Computed values

HSE06@PBE gives MgS4Zn3 (Pmm2, no. 25) ((001)-plane biaxial strain: +2%) a theoretical minimum direct energy gap of 3.211 eV. Measurements on Zn0.75Mg0.25S (alloy, P63mc) find a band gap of 3.95 eV (film, 300 K, optical transmission). MACE-MPA-0 (machine-learned potential) gives BaSr2Ru3O9 (P4/mmm) a formation energy of -1.88 eV atom⁻¹. LDA predicts that KLaNbO6Pb (F-43m, no. 216) (under 2.5 GPa) has a volume per atom of 14.1 Å³ per atom. SevenNet-l3i5+D3(BJ) (machine-learned potential) predicts that lanthanum dititanate (La2Ti2O7) (Cmc21, no. 36) has a volume per atom of 12.7 Å³ per atom. When La2Ti2O7 (P21) is measured, the volume is 12.65 Å³/atom (diffraction). PBE+U gives SrMnOF4 (Fdd2) a lattice parameter along the a axis of 8.007 Å, a b-axis lattice constant of 26.24 Å and a lattice parameter c of 7.287 Å. GLLB-SC predicts that CdMgS4Zn2 (P3m1, no. 156) (under uniaxial strain of -3% in the [0001] direction) has a mh* (harmonic average over directions) of 0.611 m0. revPBE predicts that Ca2AgSn (Amm2) (+2.4% biaxial strain in the (100) plane) has a strain energy of 6.158 meV/atom and a ⟨σ∥⟩ (tension positive) of 1.417 GPa. GGA-PBE predicts that MgO3Zn2 (P3m1, no. 156) ((0001)-plane biaxial strain: +1.5%) has an εzz (z normal to the (0001) plane) of -1.530 %. GGA-PBEsol gives AlGaNP (Cm, no. 8) ((001)-plane biaxial strain: +1.6%) a volume per atom of 15.3 Å³ per atom. WC predicts that a freestanding sheet of S8Sn3V has a net magnetic moment μ of 0.08 μB per atom. GGA-PBEsol predicts that In5Sb4Bi (R3m) has a lattice parameter along the a axis of 4.644 Å, a lattice parameter c of 56.73 Å, a calculated density of 5.973 g/cc, a ⟨dNN⟩ of 2.832 Å, a min. In–1NN distance of 2.824 Å and a maximum first-shell In–neighbour separation r_max of 2.899 Å. GGA-PBEsol predicts that GeNi8Si7 (Pm, no. 6) has a volume per atom of 12.0 Å³ per atom. LDA gives HfO4W (Cmmm, no. 65) a density of electronic states g(E) within roughly 0.2 eV on either side of the Fermi level of 0.759 states/eV per atom. PET-MAD-S 1.6 (machine-learned potential) gives InB5As2Sb4 (P3m1) (remark: without LO-TO splitting) a maximum zone-center phonon frequency (no LO-TO splitting) of 639 cm-1. GGA-PBEsol gives SSeSnZn (R3m, no. 160) (remark: doubtful) a static relative permittivity of 16.4. GGA-PBEsol predicts that In2GaAlS6 (R3) has a calculated density of 4.376 g/cc, a ⟨dNN⟩ of 2.444 Å, a lattice parameter along the a axis of 6.339 Å, a lattice parameter c of 16.97 Å and an avg. 1NN shell distance (S site) of 2.480 Å.